Simulation summary

Within r²SCAN+U, Li3Mn2In3O8 (R3m) is found to have a volume of 11.4 Å³/atom.
When CsMnP (P4/nmm) is measured, the volume is 26.67 Å³/atom (diffraction). Within r²SCAN+rVV10, CsMnP (No. 129) is found to have a volume of 26.3 Å³/atom.
Within r²SCAN+rVV10, TlLuZr3S8 (No. 164) is found to have a volume of 28.0 Å³/atom.
Within r²SCAN, Ti2Nb3Ni4Ir11 (No. 123) is found to have a volume of 13.9 Å³/atom.
Within HSE06, trigonal NaBaPO4 is found to have a volume of 14.8 Å³/atom.
Within r²SCAN+U, NaMnCl4 (No. 43) is found to have a volume of 24.3 Å³/atom.
In the lab, GeTe (Fm-3m) shows a volume of 27.27 Å³/atom (diffraction). rhombohedral germanium telluride was studied in HSEsol, where its volume equals 26.5 Å³/atom.
Rb3Cr4O12 (R3) was studied in r²SCAN+U, where its volume equals 16.4 Å³/atom.
HfNbP (No. 62) was studied in r²SCAN, where its volume equals 16.7 Å³/atom.
Na2Co3I8 (No. 166) was studied in r²SCAN+U, where its volume equals 34.3 Å³/atom.
Th2C2Br (No. 12) was studied in r²SCAN+rVV10, where its volume equals 20.6 Å³/atom.
Experiment gives AgVO3 (C2/c) a volume of 14.08 Å³/atom (diffraction). silver metavanadate (No. 5) was studied in GGA-PBE, where its volume equals 17.6 Å³/atom.
Experiment gives Ge(TeO3)2 (P21/c) a volume of 14.81 Å³/atom (293 K, diffraction). Ge(TeO3)2 (P21/c) was studied in GGA-PBE, where its volume equals 15.9 Å³/atom.
Ti4CN3 (No. 221) was studied in r²SCAN, where its volume equals 9.6 Å³/atom.
K3TaSnAs4 (No. 4) was studied in r²SCAN, where its volume equals 33.3 Å³/atom.
Within r²SCAN+rVV10, Cs2NaCrBr6 (No. 164) is found to have a volume of 32.4 Å³/atom.
Cs2BaTe2 (No. 164) was studied in r²SCAN, where its volume equals 50.9 Å³/atom.
Within GGA-PBEsol, Zr5In3B (No. 193) is found to have a volume of 20.0 Å³/atom.
Within r²SCAN, RbNaBeF4 (No. 143) is found to have a volume of 14.1 Å³/atom.
TaSbO3 (I-4) was studied in r²SCAN+D4, where its volume equals 15.2 Å³/atom.
Within r²SCAN+U, SrMnHf2O6 (No. 63) is found to have a volume of 12.7 Å³/atom.
Within HSE06, KHoW2O8 (C2/c) is found to have a volume of 13.1 Å³/atom.
Within GGA-PBE, Li2GeTeO6 (No. 146) is found to have a volume of 10.9 Å³/atom.
Within r²SCAN, Mg2H(BH4)3 (No. 9) is found to have a volume of 11.4 Å³/atom.